AgSn (space group No. 63) / r2SCAN+D3(BJ)-ATM / calculated energy gap 0.00 eV
SrMg3O4 (space group No. 221) / HISS+SOC / calculated energy gap 4.84 eV
BeMg4Se5 (space group No. 82), fixed BeCd4Se5 cell / PBEsol+D3(BJ) / calculated energy gap 2.22 eV
Ag2GeS3 (space group No. 9), under biaxial strain of +0.5% in the (010) plane / DFT (r2SCAN) / calculated energy gap 0.85 eV; vs measured: unstrained Ag2GeS3 (Cmc21): band gap 1.98 eV (optical absorption edge)
Hf3Si (space group No. 221) / HSEsol / calculated energy gap 0.00 eV
LuO2 (space group P-1) / HSEsol / calculated energy gap 0.00 eV
TiSi3C4 (space group No. 25), under biaxial strain of -0.5% in the (001) plane / DFT (r2SCAN) / calculated energy gap 1.56 eV
SnSe2O6 (space group No. 14), under biaxial strain of +2.4% in the (100) plane / hybrid DFT (HSE06) / calculated energy gap 4.88 eV
K2HgSnSe4 (space group I-42m) / hybrid DFT (HSE06) / calculated energy gap 2.36 eV; vs measured: K2HgSnSe4 (tetragonal): band gap 2.01 eV
CsNCO (space group No. 160) / TASK / calculated energy gap 7.11 eV
plattnerite (lead dioxide), +1.5% biaxial strain in (110), no Poisson relaxation / hybrid DFT (HSE06) / calculated energy gap 0.22 eV; vs measured: unstrained PbO2 (β, P42/mnm): optical gap 1.7 eV
TiCr3N4 (space group No. 221) / PBEsol+DMFT (remark: not the ground state) / calculated energy gap 0.00 eV
Ba2Rh (space group No. 186) / hybrid DFT (HSE06) / calculated energy gap 0.00 eV
LiHg2AlSe4 (space group No. 82), under biaxial strain of +2% in the (110) plane / DFT-PBEsol / calculated energy gap 0.78 eV
KC2O2 (space group No. 12) / hybrid DFT (HSE06) / calculated energy gap 4.24 eV
fluorite CdF2 (space group Fm-3m) / DD-RSH-CAM / calculated energy gap 8.21 eV; vs measured: band gap 8.0 eV (cubic fluorite)
Mo5WH6 (space group P-62m) / hybrid DFT (HSE06) / calculated energy gap 0.00 eV
WRuAg2 (space group No. 119) / DFT (r2SCAN) / calculated energy gap 0.00 eV
strontium carbonate (space group No. 160), under biaxial strain of -0.75% in the (11-20) plane / DFT (r2SCAN) / calculated energy gap 5.09 eV
Fe6AlGaSi4 (space group I4/mmm), +1.5% uniaxial strain along [001] / rSCAN / calculated energy gap 0.00 eV
NaTlIn2Cl4 (space group P2/m) / DFT-PBEsol / calculated energy gap 1.32 eV
BaCaZnBi2 (space group No. 36), +1.5% biaxial strain in (001), no Poisson relaxation / hybrid DFT (HSE06) / calculated energy gap 0.42 eV
osmium dioxide (space group No. 136), [110]–[001] shear strain: +3.6% / hybrid DFT (HSE06) / calculated energy gap 0.00 eV
hafnium oxide (space group No. 29), +1% axial strain along [100] at fixed cross-section / DFT (r2SCAN) / calculated energy gap 4.94 eV; vs measured: unstrained HfO2 (phase not stated): band gap 5.8 eV (approximate value)
Tl2SiSe3 (space group P-1) / rev-vdW-DF2 / calculated energy gap 1.53 eV; vs measured: Tl2SiSe3 (phase not stated): band gap 2.1 eV
molybdenum disilicide (space group No. 123) / MS2 / calculated energy gap 0.00 eV
Hf2Mo2SSe5Te2 (space group No. 6) / MS-B86bl / calculated energy gap 0.00 eV
scandium iodide (space group No. 148), under biaxial strain of -3% in the (0001) plane / TASK / calculated energy gap 2.62 eV
InGaP2 (space group No. 156), at 1 GPa / DFT (r2SCAN) / calculated energy gap 1.08 eV; vs measured: Ga0.5In0.5P (alloy, F-43m) at ambient pressure: band gap 1.85 eV (direct)
Y2Ga2Al3As7 (space group No. 160) / DFT (r2SCAN) / calculated energy gap 1.21 eV
VCuSe2 (space group No. 186), fixed NbCuSe2 cell / DFT-PBEsol / calculated energy gap 0.00 eV
LiZrRhSn (space group No. 216), -2.25% biaxial strain in (001), no Poisson relaxation / DFT (r2SCAN) / calculated energy gap 1.57 eV